tetragonal La2 Pd9 Zr1 (P4/mmm, no. 123), neutral missing lanthanum atom (VLa), periodic cell with 24 atoms by vdW-DF-cx → D(E) averaged from about 0.4 eV below to about 0.4 eV above E_F 0.497 states/eV per atom
tetragonal Sn1 Ta1 Ti1 (I4/mmm, no. 139), (001) face, slab thickness = 7.3 Å by r2SCAN+SOC → D(E) averaged from about 0.2 eV below to about 0.2 eV above E_F 0.674 states/eV per atom
hexagonal Ge1 Si1 Sn2 (P6₃mc, no. 186) by SCAN (remark: doubtful: it includes the strain energy of another functional's geometry) → formation energy 0.10 eV/atom
L10 PtMn, palladium substitutional on manganese (PdMn), 1 of 16 replaced by DFT (r2SCAN) (remark: not the ground state) → D(E) averaged from about 0.4 eV below to about 0.4 eV above E_F 0.318 states/eV per atom, spin polarization ratio near the Fermi energy -10.78 %, net spin magnetisation per cell 68.88 μB, highest spin magnetic moment among all atomic sites 4.209 μB
monoclinic Pb3 S5 Zn2 (C2/m, no. 12), (010) face, slab thickness = 6.1 Å by vdW-DF2 → EA 4.63 eV
triclinic Hf2 In4 O12 Sn1 (P1, no. 1) by r2SCAN+rVV10 → strong optical absorption onset E_onset at 10 μm⁻¹ 4.211 eV, reflectance (589 nm) 12.98 %, index of refraction n for 589 nm light 2.126, extinction coefficient κ (λ = 589 nm) 0.000, index of refraction n for 193 nm light 2.350, extinction coefficient κ (λ = 193 nm) 0.750
triclinic Cd1 Hg2 Te5 Zn2 (P1, no. 1), aluminum substitutional on zinc (AlZn) (site 2 of 2), 1 of 6 replaced by hybrid DFT (HSE06) → calculated largest eigenvalue gap in the neighborhood of the Fermi level 0.655 eV, calculated E_gap (HOMO-LUMO) 0.000 eV
tetragonal In3 Mg12 Pt1 (P4/mmm, no. 123), cadmium substitutional on indium (CdIn) (site 2 of 2), 1 of 6 replaced by DFT (r2SCAN) → D(E) averaged from about 0.4 eV below to about 0.4 eV above E_F 0.388 states/eV per atom
tetragonal Al2 Ga1 P2 Sb1 (I-4m2, no. 119), (100) face, slab thickness = 8.0 Å by hybrid DFT (HSE06) (remark: doubtful: it includes the strain energy of another functional's geometry) → specific surface energy 0.71 J/m²
monoclinic Cr5 Sc1 (C2/m, no. 12) by DFT (r2SCAN) → average distance between Cr and its 12 nearest neighbours 2.642 Å
triclinic Cu2 S1 Se3 Sn1 Zn1 (P1, no. 1), indium substitutional on tin (InSn), 1 of 4 replaced by DFT (PBEsol) → substitution energy -0.30 eV
HfTiBr6 (P-31m), Se substituting for Br, 5.56% Se by HSE06+D3(BJ) → net spin magnetisation per cell 3 μB, highest spin magnetic moment among all atomic sites 1.517 μB
chalcopyrite ZnSnP₂ (I-42d, no. 122), germanium substitutional on tin (GeSn), 1 of 10 replaced by HSE12s+SOC → calculated largest eigenvalue gap in the neighborhood of the Fermi level 1.800 eV, calculated E_gap (HOMO-LUMO) 1.800 eV [observed: undoped ZnSnP2 (I-42d): band gap = 1.69 eV (295 K, band-to-band photoluminescence)]
tetragonal Cu1 Pt6 W1 (P4/mmm, no. 123) by DFT (r2SCAN) → D(E) averaged from about 0.4 eV below to about 0.4 eV above E_F 0.666 states/eV per atom
trigonal Al1 As6 In5 (P3m1, no. 156), neutral antisite arsenic on the indium sublattice (AsIn) (site 5 of 5), 36-atom cell, chemical potentials of the pure elements by MACE-MPA-0 (machine-learned potential) → formation energy E_f 1.42 eV
rhombohedral N4 Zr3 (R-3m, no. 166), neutral missing zirconium atom (VZr) (6-fold site), periodic cell with 28 atoms by DD-RSH-CAM (remark: doubtful) → net spin magnetisation per cell 2 μB
rhombohedral In2 S3 (R-3c, no. 167), (10-10) face, slab thickness = 5.7 Å by sX-LDA → EA 4.64 eV
tetragonal C1 Hf4 N3 (P4/mmm, no. 123), (110) face, slab thickness = 9.1 Å by DFT (PBEsol) → specific surface energy 1.74 J/m²
Cu1 Pd2 Sc1, (100)-oriented film, ~10 Å thick ({110} of the parent tetragonal lattice) by hybrid DFT (HSE06) → D(E) averaged from about 0.2 eV below to about 0.2 eV above E_F 0.275 states/eV per atom
trigonal Al3 Au1 Hf3 Ni1 Pd1 (P3, no. 143), neutral hydrogen in an interstitial position (Hᵢ), periodic cell with 27 atoms by r2SCAN+SOC → D(E) averaged from about 0.4 eV below to about 0.4 eV above E_F 0.435 states/eV per atom
GdSn3 (P4/mmm) by DFT (r2SCAN) → D(E) averaged from about 0.4 eV below to about 0.4 eV above E_F 0.504 states/eV per atom, highest spin magnetic moment among all atomic sites 7.186 μB
trigonal Ce1 O6 Ti2 (P-31m, no. 162) by HSE12 → calculated smallest direct gap 4.019 eV, directionally averaged hole effective mass (harmonic mean) 2.592 mₑ [observed: Ce1 O6 Ti2 (C2/m): band gap = 2.7 eV]
orthorhombic Al2 Co1 Hf1 (Cmcm, no. 63), (001) face, slab thickness = 6.6 Å by DFT-LDA → work function 4.07 eV
Si (P21/m), neutral Si vacancy (site 3 of 9), 36-atom cell by hybrid DFT (HSE06) (remark: doubtful: the cell, or its vacuum, may be too small for this result) → average nearest-neighbor outward relaxation at the defect site 0.186 Å, largest atomic shift in the host crystal 0.808 Å
monoclinic Ca2 Nb2 O7 (C2/m, no. 12), (110) face, slab thickness = 5.5 Å by hybrid DFT (HSE06) → specific surface energy 0.72 J/m²
MgCoF4 (Cmmm), under +1% of biaxial strain in the (001) plane ({001} on the underlying tetragonal axes) by WC → highest spin magnetic moment among all atomic sites 2.628 μB
hexagonal TiB₂ by DFT (PBEsol) → D(E) averaged from about 0.4 eV below to about 0.4 eV above E_F 0.138 states/eV per atom
HfTiV2Se8 (C2/m) by vdW-DF-cx (remark: doubtful: it includes the strain energy of another functional's geometry) → formation energy -0.98 eV/atom
rhombohedral Br12 C1 Sc7 (R3, no. 146) by DFT-LDA (remark: doubtful: a missing or small moment may come from starting with too little spin, or none) → D(E) averaged from about 0.4 eV below to about 0.4 eV above E_F 0.416 states/eV per atom
Au7AgIn6Sn2 (Pmm2) by DFT-LDA → D(E) averaged from about 0.4 eV below to about 0.4 eV above E_F 0.322 states/eV per atom
Sr2SnO4 (P42/ncm), Re substituting for Sr, 1 in 8 by r2SCAN+D3(BJ)-ATM (remark: doubtful: differences from other cells or methods may come from unequal k-meshes, smearings or other settings) → highest spin magnetic moment among all atomic sites 1.648 μB
monoclinic As2 Bi3 La6 Sb1 (C2, no. 5) by DFT (PBEsol) → average distance between Bi and its 6 nearest neighbours 3.243 Å, average distance between As and its 6 nearest neighbours 3.121 Å